- CsKI2 (space group Fm-3m): r2SCAN+rVV10 mean atomic volume 42.9 A^3/atom
- RbMgCl3 (space group P63/mmc): r2SCAN+rVV10 mean atomic volume 25.7 A^3/atom
- Li3NbO4 (space group P2/c): r2SCAN+rVV10 mean atomic volume 9.2 A^3/atom [experiment: Li3NbO4 (C2/m): volume 9.39 Å³/atom (20 K, diffraction)]
- CaAcSi (space group P63/mmc): DFT (r2SCAN) mean atomic volume 29.6 A^3/atom
- AcIr2As (space group P6222): DFT (r2SCAN) mean atomic volume 20.8 A^3/atom
- Sc2Ni2Cl (space group P63/mmc): DFT (r2SCAN) mean atomic volume 18.3 A^3/atom
- Li4MoO5 (space group C2/c): DFT (PBEsol) mean atomic volume 10.1 A^3/atom [experiment: Li4MoO5 (P-1): volume 8.91 Å³/atom (diffraction)]
- TlHfSe2 (space group P3m1): r2SCAN+rVV10 mean atomic volume 27.0 A^3/atom
- Ba3Ir4Sb4 (space group I-43m): DFT (PBEsol) mean atomic volume 25.0 A^3/atom
- AlB2-type NbB2: DFT (r2SCAN) mean atomic volume 9.2 A^3/atom
- PbTiO4 (space group P2/c): DFT (r2SCAN) mean atomic volume 11.8 A^3/atom
- Hg(NO3)2 (space group Ccce): r2SCAN+rVV10 mean atomic volume 10.7 A^3/atom
- CuI (space group R3m): DFT (r2SCAN) mean atomic volume 27.1 A^3/atom [experiment: CuI (F-43m): volume 29.08 Å³/atom (diffraction)]
- PbThI6 (space group P-31c): r2SCAN+rVV10 mean atomic volume 44.4 A^3/atom
- La2Ru (space group Fm-3m): DFT (PBE) mean atomic volume 29.2 A^3/atom
- Na2CuH3 (space group P-62m): DFT (PBE) mean atomic volume 12.4 A^3/atom
- TaP (space group I41md): r2SCAN+rVV10 mean atomic volume 15.6 A^3/atom
- Tl2Cu11Se7 (space group I4/mmm): DFT (r2SCAN) mean atomic volume 18.4 A^3/atom
- MgAu9 (space group P-3m1): DFT (r2SCAN) mean atomic volume 17.5 A^3/atom
- Rb2LiAsO4 (space group Cmc21): DFT (r2SCAN) mean atomic volume 16.7 A^3/atom [experiment: volume 16.88 Å³/atom (diffraction)]
- Mg2SnSe4 (space group I-4): HSE06+D3 mean atomic volume 26.3 A^3/atom
- Cs5GdO4 (space group I-4): DFT (r2SCAN) mean atomic volume 34.0 A^3/atom
- LuBiO4 (space group I-4m2): r2SCAN+rVV10 mean atomic volume 15.6 A^3/atom
- Rh2PdPt (space group R3m): DFT (r2SCAN) mean atomic volume 14.4 A^3/atom